First-principles data

formula  symmetry  system  functional  remark  result  experiment
eta-AuSn4  Ccce  -  r²SCAN  -  mean atomic volume 25 Å3/atom  AuSn4 (Aea2): volume = 24.84 Å³/atom (diffraction)
RbUO3  Pm-3m  substitutional Cs impurity at the Rb site (Cs_{Rb}), substituted fraction x = 1/7  BEEF-vdW  doubtful  total magnetization of the cell 5 Bohr magnetons; largest local spin magnetic moment μ_spin 1.134 Bohr magnetons  -
Ca2Cu3InGa4  P-4m2  Ge substituting for In, 1 in 4  r²SCAN  -  a-axis length 4.154 Å; c-axis length 10.68 Å; doped-site bond distance d_avg, averaged over the 8 nearest neighbours 2.753 Å; relative variation of the volume per atom -1.169 %  -
LuScTa2O8  P2  -  GGA-PBEsol  -  E_f -3.3 eV/atom  -
CsLiTeCl6  P312  (11-20) surface, 9.9 Å film  r²SCAN  -  average distance from each atom to its closest neighbor 2.519 Å; distance between the top and bottom atomic planes of the slab 9.799 Å; minimum interatomic distance 2.194 Å  -
AgInSe2  P3m1  -  GGA-PBEsol  -  electronic DOS in a window of about ±0.2 eV centered on the Fermi energy 0.188 states/eV per atom  -
HfVS2Se2  Pm  ultrathin sheet, layer number N = 1  rVV10  -  electronic DOS in a window of about ±0.2 eV centered on the Fermi energy 0.431 states/eV per atom; spin polarisation in the vicinity of the Fermi level 80.81 %; largest local spin magnetic moment μ_spin 1.161 Bohr magnetons  -
LaHfNbN3  P2_1/m  neutral La vacancy (V_{La}), pure-element reservoirs, 24-atom supercell  GGA-PBEsol  -  ΔEf 4.3 eV  -
cinnabar (HgS)  P3_221  -  HSE06  -  calculated width of the largest electronic gap close to EF 2.289 eV; calculated HOMO-LUMO gap 2.289 eV  band gap = 2.0 eV (hexagonal, 300 K)
Ca2VO4  -  slab cut parallel to the (010) plane, ~14 Å thick, indexed on the ordered crystal's axes  r²SCAN  -  E_vac − E_CBM 1.8 eV  -
Ru2NiAg  Cmmm  substitutional Ir impurity at the Ru site (Ir_{Ru}), substituted fraction x = 1/18  GGA-PBEsol  -  electronic DOS in a window of about ±0.4 eV centered on the Fermi energy 1.423 states/eV per atom  -
Ba2GaBi5  I4mm  -  HSE06  -  electronic DOS in a window of about ±0.4 eV centered on the Fermi energy 0.465 states/eV per atom  -
SiGe  Fmmm  (0 0 1)-oriented surface, slab thickness 14.6 Å, H-passivated  HSEsol  -  calculated direct gap Eg,dir 1.105 eV  -
Zr2Zn3  P4/mbm  neutral Zn-on-Zr antisite, 30-atom cell  HSE06  -  electronic DOS in a window of about ±0.4 eV centered on the Fermi energy 0.414 states/eV per atom  -
NbW3S7Se  Cm  substitutional Cl impurity at the S site (Cl_{S}) (site 4 of 7), substituted fraction x = 1/14  rev-vdW-DF2  doubtful: it includes the strain energy of another functional's geometry  substitutional energy -0.2 eV  -
TaMn4Cd  F-43m  -  HSE06  -  calculated VBM–CBM gap 0.0 eV  -
AlGeSe  C2/m  -  r²SCAN+rVV10  -  mean atomic volume 24 Å3/atom  -
SrAgVTe3  P2_1/m  (0 0 1)-oriented surface, t_film = 9.4 Å  HISS  doubtful  calculated VBM–CBM gap 1.0 eV  -
Ra4TeSH4  Cmmm  -  r²SCAN  -  electron band mass 0.39 m₀  -
In8PAs6Sb  Cm  neutral As vacancy (V_{As}) (site 2 of 6), cell size N_atoms = 32  r²SCAN  -  average displacement of first-nearest-neighbor atoms away from the defect site -0.175 Å; largest atomic shift in the host crystal 0.690 Å  -
Pb4SnS4Se  Imm2  (0 1 0)-oriented surface, t_film = 11.8 Å  PET-OMat-S (machine-learned potential)  -  specific surface energy 0.1 J/m2  -
chalcopyrite AgGaS2  -  substitutional Nb impurity at the Ga site (Nb_{Ga}), substituted fraction x = 1/8  GGA-PBEsol  -  calculated width of the largest electronic gap close to EF 0.927 eV; calculated HOMO-LUMO gap 0.000 eV  undoped AgGaS2 (I-42d): band gap = 2.73 eV (direct)
GaAl3N2As2  Pm  -  HISS+SOC  -  electronic DOS in a window of about ±0.4 eV centered on the Fermi energy 0.003 states/eV per atom  -
AgAlSiO4  I-4  substitutional B impurity at the Si site (B_{Si}), substituted fraction x = 1/5  r²SCAN  -  a-axis length 4.932 Å; c-axis length 7.510 Å; doped-site bond distance d_avg, averaged over the 4 nearest neighbours 1.478 Å; relative variation of the volume per atom -3.746 %  -